Calculated properties

| Formula | Space group | Case | Theory | Remark | Result | experimental value |
|---|---|---|---|---|---|---|
| Zr₅BSn₃ | P6₃/mcm | +0.5% strain applied along the [1-100] axis | DFT (r2SCAN) | - | volume 20.6 Å3/atom | - |
| MnPd₆Au₂ | C2/m | - | DFT (r2SCAN) | - | volume 15.5 Å3/atom | - |
| AsS | Cmc21 | at 4.5 GPa | rev-vdW-DF2 | - | volume 18.9 Å3/atom | AsS (P21/c) at ambient pressure: volume 25.11 Å³/atom (diffraction) |
| Cs4Au2AsP | Amm2 | -1.6% uniaxial strain along [100] | GLLB-SC | - | harmonic average of the effective mass of holes over crystal directions 1.214 m_0 | - |
| CoPSe | P2₁/c | - | hybrid DFT (HSE06) | - | computed min. direct gap 1.548 eV | - |
| MoCo₂IrSi₅ | Cm | - | DFT (r2SCAN) | - | density of states N(E) averaged over approximately EF ± 0.2 eV 0.303 states/eV per atom | - |
| Zr₂TlN MAX phase | - | - | SevenNet-0 (machine-learned potential) | - | volume 18.1 Å3/atom | - |
| CaLaFe₄Ge₄ | P4/mmm | - | hybrid DFT (HSE06) | - | volume 18.6 Å3/atom | - |
| Co₃RuNi₄Si₄ | P-1 | (100) biaxial strain, ε = +2% | DFT (r2SCAN) | - | volume 11.1 Å3/atom | - |
| FePt₂Zn | P4/mmm | +2.4% biaxial (001) strain at constant perpendicular cell length | SOGGA | - | net spin moment 0.88 μ_B/atom | - |
| Zr3Au2 | I4/mmm | - | PET-MAD-S 1.6 (machine-learned potential) | - | frequency of the lowest Γ-point optical mode (negative values denote imaginary frequencies) 77.79 cm⁻¹ | - |
| Fe3Ir3Co8 | Cmmm | +1.5% uniaxial strain along [010] | DFT (r2SCAN) | doubtful | strain energy Es 1.245 meV per atom; longitudinal stress in uniaxial tension (+) or compression (−) 2.294 GPa | - |
| MgK2SnS4 | P-42m | - | SevenNet-l3i5 (machine-learned potential) | - | bulk modulus 25 GPa | - |
| Hf₂V₆SiGe₃ | C2 | lattice parameters set to Hf₂Ta₆SiGe₃ values | DFT (LDA) | - | density of states N(E) averaged over approximately EF ± 0.4 eV 1.072 states/eV per atom | - |
| L10 VIr | P4/mmm | - | DFT (LDA) | - | density of states N(E) averaged over approximately EF ± 0.2 eV 1.057 states/eV per atom; Fermi velocity averaged over the Fermi surface 4.650 10⁵ m/s; VRH shear modulus G 141.9 GPa; polycrystalline Young's modulus (Hill) 370.3 GPa; elastic stiffness constant C11 569.4 GPa; elastic stiffness constant C12 131.3 GPa | - |
| PtNi₃Si₂ | P-6m2 | under 4.5 GPa | WC | - | density of states N(E) averaged over approximately EF ± 0.2 eV 0.549 states/eV per atom | - |
| NbRh | Pmma | - | SOGGA | - | density of states N(E) averaged over approximately EF ± 0.4 eV 0.873 states/eV per atom | - |
| Ta4AlSn | I422 | - | DFT-PBEsol | - | volume 18.0 Å3/atom | - |
| infinite-layer SrCuO₂ | - | - | HISS | - | volume 13.0 Å3/atom | - |
| MgPdAu₆ | I4/mmm | - | TPSS | - | density of states N(E) averaged over approximately EF ± 0.2 eV 0.302 states/eV per atom | - |
| Ca4FeNi2C5 | C2/m | - | hybrid DFT (HSE06) | not the ground state | computed band gap Eg 0.00 eV | - |
| Cs₄Ag₂AsSb | Amm2 | - | hybrid DFT (HSE06) | - | computed min. direct gap 1.633 eV; harmonic average of the effective mass of holes over crystal directions 1.344 m_0 | - |
| FeTlAl | I4mm | lattice parameters set to FeGeAl values | WC | - | density of states N(E) averaged over approximately EF ± 0.2 eV 0.590 states/eV per atom; Fermi velocity averaged over the Fermi surface 1.718 10⁵ m/s | - |
| Cr₃WB₄ | Pc | (001) biaxial strain, ε = +1.2% | DFT-PBEsol | - | volume 8.9 Å3/atom | - |
| BaMnOsO₆ | P312 | - | SevenNet-0 (machine-learned potential) | - | bulk modulus 81 GPa | - |
| 2H-WSe₂ | P6₃/mmc | +2.25% shear deformation between [1-100] and [11-20] | GFN1-xTB (tight binding) | doubtful | conduction-band effective mass 0.58 m_0 | - |
| AlAgF₆ | R-3 | - | DFT-PBEsol | doubtful: a missing or small moment may come from starting with too little spin, or none | density of states N(E) averaged over approximately EF ± 0.2 eV 1.312 states/eV per atom | - |
| MgLi₂PbS₄ | I-42m | - | PBEsol+D3 | - | conduction-band effective mass 0.30 m_0 | - |
| La₂SbO₂ | I4/mmm | - | BEEF-vdW | - | formation energy -2.77 eV atom⁻¹ | - |
| Al₄NP₂As | Pm | - | PET-OMAD-S (machine-learned potential) | - | frequency of the lowest Γ-point optical mode (negative values denote imaginary frequencies) 76.23 cm⁻¹ | - |
| MnPdPtNi | Pmmm | - | vdW-DF2 | - | density of states N(E) averaged over approximately EF ± 0.2 eV 0.883 states/eV per atom; Fermi velocity averaged over the Fermi surface 3.264 10⁵ m/s; spin polarization near EF -5.62 %; maximum atom-resolved spin moment 3.507 μB | - |
| HgMg₂SeTe₂ | C222 | - | DFT-PBEsol | - | volume 27.8 Å3/atom | - |